Computed values

| formula | symmetry | system | functional | remark | highest-frequency Γ mode without LO–TO splitting [cm-1] | observed |
|---|---|---|---|---|---|---|
| tetragonal Ca2Ag | I4/mcm | - | vdW-DF3-opt1 | without LO-TO splitting | 180 | - |
| SrPtGe3 | I4mm | at 5 GPa | r2SCAN meta-GGA | without LO-TO splitting | 249 | - |
| Mg3SnO | Pm-3m | on the lattice of Mg3GeO | vdW-DF2 | without LO-TO splitting | 382 | - |
| tetragonal TiMoRh3Co3 | P-4m2 | - | SevenNet-0 (machine-learned potential) | without LO-TO splitting | 213 | - |
| tetragonal Ti2HfVGe2 | P-4m2 | - | HSE06 hybrid DFT | without LO-TO splitting | 325 | - |
| cubic Ta2WNb | F-43m | - | GGA-PBEsol | without LO-TO splitting | 217 | - |
| trigonal Nb2CuCS2 | P3m1 | -1.5% biaxial strain in the (11-20) plane | PET-OMat-S (machine-learned potential) | without LO-TO splitting | 611 | - |
| rock-salt InAs | Fm-3m | -1% biaxial strain in the (001) plane | r2SCAN meta-GGA | without LO-TO splitting | 130 | unstrained InAs (F-43m): highest zone-centre phonon 214.8 cm⁻¹ |
| tetragonal CaAl2Te4 | P4/nbm | - | GGA-PBEsol | without LO-TO splitting | 363 | - |
| trigonal Ba2SrTe3 | P-3m1 | - | GGA-PBEsol | without LO-TO splitting | 141 | - |
| rock-salt YN | - | +3% uniaxial strain along [001], other dimensions held | optB88-vdW | without LO-TO splitting | 210 | - |
| orthorhombic GaAl2N3 | Imm2 | at 5 GPa | GGA-PBEsol | without LO-TO splitting | 737 | - |
| monoclinic Au2Pd2In | C2/m | - | GGA-PBEsol | without LO-TO splitting | 164 | - |
| tetragonal Bi2Pd | - | - | GGA-PBEsol | without LO-TO splitting | 104 | - |
| rhombohedral Y6BiO12 | R-3 | - | HSE06 hybrid DFT | without LO-TO splitting | 651 | - |
| rhombohedral Ba2ZnCuAl6 | R-3m | - | PET-OMat-S (machine-learned potential) | without LO-TO splitting | 401 | - |
| cubic YCo2Sn | Fm-3m | - | r2SCAN meta-GGA | without LO-TO splitting | 216 | - |
| C15 NbCr2 | Fd-3m | +1% biaxial strain in the (001) plane | HSE06 hybrid DFT | without LO-TO splitting | 417 | - |
| tetragonal Y4CNO2 | I4/mmm | - | GGA-PBEsol | without LO-TO splitting | 480 | - |
| wurtzite CdS | P63mc | - | GGA-PBEsol | without LO-TO splitting | 296 | CdS (F-43m): highest zone-centre phonon 246 cm⁻¹ (film, 4.1 nm, 100 K, in situ resonant Raman) |
| hexagonal In2CN2O2 | P63/mmc | - | GGA-PBEsol | without LO-TO splitting | 2190 | - |
| Ba2GeS4 | P21/m | - | GGA-PBEsol | without LO-TO splitting | 399 | - |
| tetragonal AgCuMgSiSe4 | I-4 | - | PET-OMat-S (machine-learned potential) | without LO-TO splitting | 388 | - |
| K4OCl2 | I4/mmm | - | GGA-PBEsol | without LO-TO splitting | 298 | - |